First-principles data

At the PET-MAD-S 1.6 (machine-learned potential) level, Rb₂NaCaF₆ (Fm3̄m) shows a bulk modulus of 36 GPa.
Experiment gives AlSb (F-43m) a smallest direct gap of 2.3 eV (300 K). At the DD-RSH-CAM level, AlSb (F4̄3m) shows a calculated smallest direct gap of 2.117 eV.
At the PET-OMAD-S (machine-learned potential) level, YMg3Pt4Sb4 (P-43m) shows a bulk modulus of 97 GPa.
According to DFT-PBEsol, K₅AgO₂S (P4/mmm) has a lowest ω_opt(Γ) (< 0 if imaginary) of 52.08 1/cm.
According to hybrid DFT (HSE06), ordered ScSe₀.₅S₀.₅ (R3m) has a ΔEf of -1.94 eV per atom.
According to rigid-ion Morse (force field), SrAl₄O₇ (C2/c) (biaxially strained by +2% in the (001) plane, cell otherwise fixed) has a strain energy of 7.499 meV atom⁻¹ and a mean in-plane normal stress in the tension-positive convention of 4.566 GPa.
Measurements on Zn2SnO4 (inverse spinel, Fd-3m) find a highest zone-centre phonon of 667 cm⁻¹ (ceramic, 300 K, Raman spectroscopy). According to rigid-ion Morse (force field), Zn₂SnO₄ (I4̄2m) (remark: without LO-TO splitting) has a highest phonon wavenumber at q = 0 (without LO–TO splitting) of 753 1/cm.
At the DD-RSH-CAM level, Ba₂ZrPdO₆ (Fm3̄m) shows a calculated Eg of 3.61 eV.
At the hybrid DFT (HSE06) level, HfTiCu (I4mm) (-1.5% [100] uniaxial strain) shows a calculated Eg of 0.00 eV.
According to DFT (r2SCAN), Na₂HgBr₂I₂ (P1) has a ΔEf of -1.19 eV per atom.
At the DFT-PBEsol level, LuGaAl₂O₆ (R3m) shows a ΘD (elastic) of 548.4 K.
According to TASK, Cs₂LiAlCl₆ (Fm3̄m) (biaxially strained by +2.25% in the (111) plane, cell otherwise fixed) has a calculated Eg of 6.42 eV.
At the WC level, VNi (Cmmm) shows a calculated Eg of 0.00 eV.
At the DFT-PBEsol level, ScNiMg (P-62m) shows a volume per atom of 17.1 A^3/atom.
According to DFT-PBEsol, Ti₄Zn (I4/mmm) (-1.2% biaxial strain parallel to (100)) has a density of electronic states g(E) within roughly 0.2 eV on either side of the Fermi level of 1.189 states/eV per atom, a strain energy of 2.623 meV atom⁻¹ and a mean in-plane normal stress in the tension-positive convention of -2.221 GPa.
According to WC, Ti₃MnFe₂ (P4/mmm) has a net magnetization of 0.08 Bohr magnetons per atom.
According to hybrid DFT (HSE06), Ru₅RhAl₆ (P4/mmm) has a calculated Eg of 0.00 eV.
At the hybrid DFT (HSE06) level, Cu₃VS₃Se (R3m) shows a calculated smallest direct gap of 2.307 eV.
According to MACE-MPA-0 (machine-learned potential), Sc4PAsBi2 (P2/m) (at 1.5 GPa) has a volume per atom of 22.6 A^3/atom.
According to DFT (r2SCAN), CdSiN₂ (I4̄2d) (remark: without LO-TO splitting) has a highest phonon wavenumber at q = 0 (without LO–TO splitting) of 921 1/cm.
At the OFR2 level, CsNaMg2As2 (P4mm) shows a mh* (harmonic average over directions) of 0.621 m_e.
At the DFT-PBEsol level, Cd₂ZrO₄ (Pbam) shows a volume per atom of 12.9 A^3/atom.
At the DFT (r2SCAN) level, AgCuAl₂ (Pmm2) shows a bulk resistivity at room temperature of 7.7 μΩ·cm.
According to DFT-PBEsol, RbKAgAs (P2₁/m) has a bulk modulus of 22 GPa.